| crystal | symmetry | case | functional | remark | net magnetic moment μ [μ_B/atom] | observed |
|---|---|---|---|---|---|---|
| triclinic SrFe2P4O14 | P-1, No. 2 | ε_biax = +3% in the (001) plane, all other strains zero | DFT (PBEsol) | not the ground state | 0.48 | - |
| rhombohedral VSe2 | R3m, No. 160 | at the lattice parameters of NbSe2 | PBE+D3(BJ) | - | 0.30 | - |
| orthorhombic TiTaO4 | Cmmm, No. 65 | - | PW91+SOC | - | 0.11 | - |
| orthorhombic Ni3Pd | Pmm2, No. 25 | - | r2SCAN meta-GGA | - | 0.65 | Ni0.75Pd0.25 (alloy, Fm-3m): saturation moment per atom 0.59 μB |
| Fe2PCl | - | 2D slab, +1% uniaxial strain along the shortest lattice vector | LDA (VWN) | doubtful: the cells may differ in a second way, such as a distortion that only some of them made, so their differences needn't come from the stated change | 1.04 | - |
| LiFe6Ga4 | R-3m | - | r2SCAN meta-GGA | - | 1.20 | - |
| rhombohedral Ni2HfTiO6 | R3, No. 146 | (0001) plane strained biaxially by +1.6% | r2SCAN meta-GGA | - | 0.40 | - |
| rhombohedral MgCd2CoO4 | R3m, No. 160 | - | DFT (PBEsol) | not the ground state | 0.38 | - |
| Cu2FeSnSe4 | I-42m | +1% biaxial strain in the (001) plane | DFT-LDA | - | 0.00 | - |
| tetragonal FeCo2Pd2 | I4/mmm, No. 139 | - | DFT (PBEsol) | - | 1.39 | - |
| rhombohedral CoNi2Cu2 | R-3m, No. 166 | - | revPBE | - | 0.57 | - |
| tetragonal FeCoNiAl | P4mm, No. 99 | - | DFT (PBEsol) | - | 1.09 | - |
| orthorhombic TaMoRu2Co2 | Imm2, No. 44 | - | DFT (PBEsol) | doubtful | 0.13 | - |
| rhombohedral SbInNi2O6 | R3, No. 146 | (0001) plane strained biaxially by +1% | DFT (PBEsol) | - | 0.00 | - |
| HgV2P4O14 | P-1 | -1% biaxial strain in the (010) plane | AM05 | - | 0.14 | - |
| hexagonal CrPtAs | P-62m, No. 189 | at the lattice parameters of CrNiAs | DFT (PBE) | - | 0.96 | - |
| cubic Gd3Ir4As4 | I-43m, No. 217 | - | PBE+U | - | 1.99 | - |
| hexagonal Ba2Mn2Sb2O | P63/mmc, No. 194 | - | DFT (PBEsol) | - | 1.37 | - |
| orthorhombic NaLiMnO3 | Fdd2, No. 43 | - | PBE+U | - | 0.50 | - |
| MnCo4Ni3 | P-4m2 | -1% uniaxial strain along [001] | DFT-LDA | - | 1.33 | - |
| trigonal Co2NiCu2 | P3m1, No. 156 | uniaxial strain ∥ [0001]: +1.5% | DFT (PBEsol) | doubtful | 0.76 | - |
| rhombohedral GdInN2 | R-3m, No. 166 | (0001) plane strained biaxially by +1% | WC | - | 1.75 | - |
| hexagonal CsNiCl3 | P63/mmc, No. 194 | uniaxial strain ∥ [0001]: +1.2% | DFT (PBEsol) | - | 0.40 | - |
| FeI2 | - | 2D slab | WC | - | 1.33 | - |
| triclinic Mn3Sn3GeO8 | P1, No. 1 | - | r2SCAN meta-GGA | - | 0.00 | - |
| rhombohedral Cu2GeSiO6 | R3, No. 146 | - | DFT (PBE) | - | 0.10 | - |
| tetragonal TiNb3Co4 | P4/mmm, No. 123 | (001) plane strained biaxially by -2% | DFT (PBE) | - | 0.74 | - |
| tetragonal Fe4AsPCl2 | P4mm, No. 99 | AFM, alternating (100) planes | PBE+D3(BJ) | - | 0.09 | - |
| double perovskite Ba2FeMoO6 | Fm-3m | at 6 GPa | DFT (PBE) | - | 0.40 | Ba2FeMoO6 (Fm-3m) at ambient pressure: saturation moment per atom 0.37 μB (polycrystal, 8 K, SQUID magnetometry) |
| B20 MnSi | P213, No. 198 | - | DFT (PBEsol) | - | 0.49 | saturation moment per atom 0.2 μB (below Curie temperature) |
| cubic ZnMn2Se4 | Fd-3m, No. 227 | - | revPBE | - | 1.13 | - |
| monoclinic Bi2Mn2Fe2O9 | P21/c, No. 14 | - | r2SCAN meta-GGA | - | 0.00 | - |